First-principles data

formula & symmetry & system & theory & result & experiment \\
\hline
Rh2SrB2N & I4/mmm, tetragonal & at 2.5 GPa & r2SCAN & volume 12.4 Å3/atom & - \\
Au5Mn & Cmmm, orthorhombic & - & PBEsol+DMFT & largest lasting magnetic moment of any d shell in the paramagnetic regime 3.953 Bohr magnetons; largest instantaneous d-shell moment m_inst 4.025 Bohr magnetons & - \\
GeSe & R-3m & - & r²SCAN+rVV10 & volume 23.7 Å3/atom & GeSe (Pnma): volume = 22.91 Å³/atom (diffraction) \\
HfMoC2 & R3m & - & PBEsol+DMFT & calculated energy gap 0.00 eV & - \\